Calculated properties

(100) AlB$_2$N$_3$ surface [I$\bar{4}$m2], t$_{film}$ = 8.1 Å; LAK; calculated E$_g$ 1.8 eV
(100) D022 NbAl$_3$ surface [I4/mmm], t$_{film}$ = 5.7 Å; PBE; calculated E$_g$ 0.0 eV; vs experiment: bulk NbAl3 (phase not stated): band gap = 0 eV (metallic, no gap)
ordered Sn$_{0.5}$Ge$_{1.5}$Pb [I$\bar{4}$m2]; LDA; calculated E$_g$ 0.0 eV
ZnSiN2 [R-3m], (11-20) surface, 5.7 Å film; revPBE+D3(BJ); calculated E$_g$ 1.4 eV
SiC [P$\bar{6}$m2]; PBEsol; calculated E$_g$ 0.4 eV; vs experiment: SiC (6H, P63mc): band gap = 3.0 eV (300 K)
Bi$_2$Te$_3$ [R$\bar{3}$m], two-dimensional crystal, layer count 2; HSE06+D3(BJ); calculated E$_g$ 0.9 eV; vs experiment: Bi2Te3 (rhombohedral tetradymite, R-3m): band gap = 0.14 eV (film, 10 layers, 300 K, ARPES)
(010) PtPd$_5$Si$_3$ surface [Amm2], t$_{film}$ = 11.1 Å; r2SCAN; calculated E$_g$ 0.0 eV
(110) NaIn surface [Pm$\bar{3}$m], t$_{film}$ = 8.0 Å; PBE; calculated E$_g$ 0.0 eV
hexagonal ZnIn$_2$S$_4$ [P6$_3$mc], two-dimensional crystal, layer count 2; LDA; calculated E$_g$ 0.0 eV; vs experiment: ZnIn2S4 (hexagonal layered, P63mc): optical gap = 2.98 eV (few layers, 2 layers, optical absorption)
SnSeS [Imma]; r2SCAN; calculated E$_g$ 0.7 eV; vs experiment: SnSeS (alloy, P-3m1): band gap = 1.59 eV (nanostructure, diffuse reflectance)
Hf2SnSiO8 [I-4m2]; PBE; calculated E$_g$ 3.4 eV
Pb$_6$Se$_2$STe$_3$ [Cm]; PBEsol; calculated E$_g$ 0.4 eV
Co$_2$PtTiAl$_4$ [Amm2]; WC; calculated E$_g$ 0.0 eV
SnGeSTe [R3m]; HSE06@PBE; calculated E$_g$ 0.3 eV
SrTe, (110)-oriented film, thickness ~9 Å, Pb replacing the outermost Sr atoms; HSE06; calculated E$_g$ 1.2 eV
LaRu2P2 [I4/mmm], (101) surface, 7.6 Å film; PW91; calculated E$_g$ 0.0 eV; vs experiment: bulk LaRu2P2 (I4/mmm): band gap = 0 eV (a metal, no gap)